DFT-PBE gives CoAuSi2 (Pmc21) a formation energy of -0.22 eV atom⁻¹.
DFT-PBE gives TaCu (R-3m, no. 166) (remark: doubtful: it includes the strain energy of another functional's geometry) a formation energy of 0.29 eV atom⁻¹.
DFT-PBE gives the (11-20) surface of TiNbC (P3m1) (7.7 Å film) an average nearest-neighbor distance of 2.079 Å, a film thickness (nucleus to nucleus) of 6.073 Å and a smallest interatomic separation of 2.016 Å.
DFT-PBEsol gives a neutral S-on-Te antisite defect (site 2 of 2) in Mg₆S₃SeTe₂ (Pmm2, no. 25) (pure-element reservoirs, 24-atom supercell) an E_form of -1.17 eV.
PET-OMat-S (machine-learned potential) gives HfZrNi₂Sn₂ (R3m, no. 160) a B0 of 121 GPa.
DFT-PBE gives InGaSb₂ (11-20) (P3m1, no. 156) (8.9 Å thin film) a CBM depth below vacuum of 3.81 eV.
DFT (LDA) predicts that a (0001) slab of LiNbO₃ (~9 Å thick) has a theoretical band-gap energy of 4.01 eV.
DFT-r2SCAN gives Rb₂SnBr₂Cl₄ (I4/mmm, no. 139) (remark: doubtful: it includes the strain energy of another functional's geometry) a mixing energy relative to Rb₂SnBr₆ and Rb₂SnCl₆ in the Fm-3m structure of 4.258 meV atom⁻¹.
DFT-PBEsol predicts that La2NbCrGe6 (P-3m1) has a theoretical band-gap energy of 0.00 eV.
PET-MAD-S 1.6+D3(BJ) (machine-learned potential) gives BiSb₃SeTe₅ (Cm, no. 8) a Voigt–Reuss–Hill shear modulus of 16.63 GPa, a Hill-averaged Young's modulus of 41.75 GPa and a ν (Hill average) of 0.255.
DFT-PBE gives a neutral N interstitial in TiNb2CN2 (I4mm) (30-atom cell) a DOS within ~0.4 eV of EF of 0.396 states/eV per atom.
SevenNet-l3i5 (machine-learned potential) gives LaSi₂NbO₈ (I-4m2, no. 119) a Voigt–Reuss–Hill shear modulus of 52.60 GPa, a Hill-averaged Young's modulus of 142.7 GPa, a single-crystal elastic constant C11 of 280.0 GPa, a single-crystal elastic constant C12 of 53.36 GPa, a single-crystal elastic constant C13 of 120.3 GPa and a single-crystal elastic constant C33 of 386.2 GPa.
DFT-r2SCAN gives CuPt-ordered In₂AsSb (11-20) (6.7 Å thin film) a theoretical band-gap energy of 0.46 eV. Experiment gives InAs0.50Sb0.50 (alloy, zinc blende, F-43m) a band gap of 0.11 eV (film, 5 K, magneto-infrared transmission).
DFT-r2SCAN gives α-Ti (0001) (11.5 Å thin film) a work function φ of 4.59 eV. Experiment gives the (0001) surface of Ti (P63/mmc) a work function of 4.45 eV (hcp, (0001) face).
DFT-PBEsol gives TiGeSb (100) (P4/nmm, no. 129) (5.5 Å thin film) a work function φ of 4.33 eV.
DFT-PBE gives AgCuIn₄ (100) (I422, no. 97) (6.9 Å thin film) a theoretical band-gap energy of 0.00 eV.
PBE+D4 gives a sheet of In3GaSe3S (Pm) (3 layers) (remark: doubtful) an E_vac − E_VBM of 5.18 eV.
PBE+D3(BJ) predicts that Mg₂SO (110) (P4/mmm, no. 123) (19.4 Å thin film) (remark: doubtful: it includes the strain energy of another functional's geometry) has a surface energy σ of 0.21 J/m^2.
PBEsol+D3(BJ) predicts that a sheet of In3GaSe4 (Cm) (1 layer) (remark: doubtful) has an E_vac − E_VBM of 6.04 eV.
rev-vdW-DF2 predicts that a Ta-for-W substitution in NbWS₄ (P-6m2, no. 187) (1 out of 4) (remark: doubtful) has a DOS within ~0.4 eV of EF of 0.472 states/eV per atom.
MACE-MPA-0 (machine-learned potential) predicts that a Ge-for-Ga substitution (site 2 of 3) in Ga₃Al₅As₈ (P3m1, no. 156) (1 out of 9) has a substitutional energy of 0.81 eV.
DFT-r2SCAN gives ferroelectric orthorhombic HfO₂ (100) (10.5 Å thin film) (remark: doubtful: it includes the strain energy of another functional's geometry) a surface energy σ of 1.57 J/m^2.
PBE+D3(BJ) gives Ta₂Br₅Cl₃ (Cm, no. 8) a mean separation ⟨d⟩ between tantalum and its 6 closest neighbors of 2.501 Å.
DFT-PBEsol gives B27 FeB a DOS within ~0.2 eV of EF of 0.790 states/eV per atom, a spin polarization near the Fermi level of -70.65 % and a largest single-site spin moment (m_max) of 1.206 μ_B. When it is measured, the ordered moment is 1.1 μB (for Fe, 4 K, magnetisation).